At the r2SCAN+U level, Magnéli phase O₉V₅ in P1̄, triclinic shows a V/N of 10.1 Å³/atom. In experiments on O9V5 (P-1), the volume is 9.99 Å³/atom (diffraction).
At the HSE level, monoclinic Cu₂Se₃TeY₂ in Cm, monoclinic shows a V/N of 24.9 Å³/atom.
At the r²SCAN level, rhombohedral As₃LaMg₃ in R3m, rhombohedral shows a theoretical VBM–CBM gap of 0.99 eV.
According to HSE, tetragonal calcium lanthanum sulfide (CaLa₂S₄) in I4̄2d, tetragonal has a theoretical direct band gap of 3.07 eV. Experiment gives CaLa2S4 (Th3P4 type, I-43d) a band gap of 2.7 eV (powder).
According to GGA-PBE, orthorhombic Ga₄Pt₄Y₃ in Immm, orthorhombic has a volumetric mass density of 10.35 g/cm³, an energy relative to the most stable decomposition products of -6 meV atom⁻¹, a cohesive energy of the solid of 5.14 eV/atom and a density of states at the Fermi level of 0.58 per eV per atom.
At the r²SCAN level, tetragonal CCo₂Ga₂Mn₄ in I4/mmm, tetragonal shows a heat of formation of -0.21 eV/atom.
According to r2SCAN+U, tetragonal LiO₆RuW in P4̄2₁m, tetragonal has a heat of formation of -1.83 eV/atom.
According to r2SCAN+U+rVV10, orthorhombic MnO₂Rb in Pmn2₁, orthorhombic has a V/N of 14.4 Å³/atom.
At the r2SCAN+rVV10 level, tetragonal BaCdI₄ in I4₁/a, tetragonal shows a V/N of 42.5 Å³/atom.
According to HSE, orthorhombic BNa₂O₃Rb in Pmmn, orthorhombic has a theoretical VBM–CBM gap of 4.45 eV.
At the r2SCAN+rVV10 level, triclinic LiClO₄·H₂O in P1, triclinic shows a V/N of 11.6 Å³/atom.
According to r²SCAN, rhombohedral Ba₂F₆LiNa in R3̄, rhombohedral has a volumetric mass density of 5.02 g/cm³, an energy relative to the most stable decomposition products of 40 meV atom⁻¹ and a cohesive energy of the solid of 4.90 eV/atom.
According to r2SCAN+U, cubic F₆LiMoTl₂ in Fm3̄m, cubic has a V/N of 14.6 Å³/atom.
According to r²SCAN, monoclinic dibarium ferrite (Ba₂Fe₂O₅) in C2, monoclinic has a volumetric mass density of 5.34 g/cm³, an energy relative to the most stable decomposition products of 4 meV atom⁻¹ and a cohesive energy of the solid of 5.39 eV/atom.
According to r²SCAN, Li5YS4 in P21/m has a volumetric mass density of 2.30 g/cm³, an energy relative to the most stable decomposition products of 27 meV atom⁻¹ and a cohesive energy of the solid of 4.11 eV/atom.
According to rev-vdW-DF2, rhombohedral BiSbTe₄Tl₂ in R3̄m, rhombohedral has a heat of formation of -0.25 eV/atom.
At the r2SCAN+rVV10 level, KFe2TcS4 in Cm shows a heat of formation of -0.68 eV/atom.
At the GGA-PBE level, MgRh7H2 in P4/mmm (element: H) shows an avg. E_bind of H in the lattice of 0.09 eV/atom, a ΔV/V_0 on H insertion (V_0 = volume of the H-free host) of 4.9 %, an energy of the fully H-extracted structure relative to competing phases of 24 meV atom⁻¹, an absolute H-induced volumetric strain relative to the emptied crystal of 4.9 % and an average binding energy E_b of hydrogen of 0.09 eV.
At the r²SCAN level, hexagonal HfO₂Zr in P6̄, hexagonal shows a shear modulus G of 133 GPa and a Young's modulus (Y) of 331 GPa.
At the r²SCAN level, YNiAl3 in Pnma shows a volumetric mass density of 4.38 g/cm³, an energy relative to the most stable decomposition products of -2 meV atom⁻¹, a cohesive energy of the solid of 4.54 eV/atom and a density of states at the Fermi level of 0.37 per eV per atom.
At the LDA level, cubic Fe₄ReTi₃ in Im3̄m, cubic shows a V/N of 12.1 Å³/atom.
At the r²SCAN level, Ti5Mn3N in P4/mmm shows an energy relative to the most stable decomposition products of 16 meV atom⁻¹ and a density of states at the Fermi level of 0.72 per eV per atom.
At the PBEsol+DMFT at 600 K with a fixed double counting level, rhombohedral Co₄KO₈ in R3m, rhombohedral (double counting: fixed, kelvin: 600) shows a magnetic-ion PDOS normalized to the total DOS at the poorer DMFT gap edge (0 when the gap is absent or determined by a wide band) of 0.0 %.
According to r2SCAN+rVV10, monoclinic iron(III) niobate in P2/c, monoclinic has a heat of formation of -2.44 eV/atom.
According to r2SCAN+rVV10, Cs2PbHgCl6 in Fm-3m has a V/N of 32.3 Å³/atom.
According to r2SCAN+rVV10, trigonal CaSb₂Zn₂ in P3̄m1, trigonal has a heat of formation of -0.55 eV/atom.
According to r2SCAN+U, cubic cesium hexafluorocobaltate(IV) (Cs₂CoF₆) in Fm3̄m, cubic has a volumetric mass density of 4.13 g/cm³ and an energy relative to the most stable decomposition products of -81 meV atom⁻¹.
At the r²SCAN level, orthorhombic BaCeN₆W₂ in Amm2, orthorhombic shows a magnetic moment per atom of 0.00 μB per atom.
According to r2SCAN+U, orthorhombic F₆FeKPd in Pmma, orthorhombic has a V/N of 15.1 Å³/atom.
According to r2SCAN+rVV10, monoclinic BRbSe₃Sn in Cm, monoclinic has a heat of formation of -0.58 eV/atom.
According to RPBE against the same mixture, trigonal CuLuTe₂ in P3m1, trigonal (compare: mixture) has a RPBE reaction energy for formation from the competing phases of 38 meV atom⁻¹.
At the r²SCAN level, orthorhombic barium vanadium sulfide (BaVS₃) in F222, orthorhombic shows a magnetic moment per atom of 0.00 μB per atom.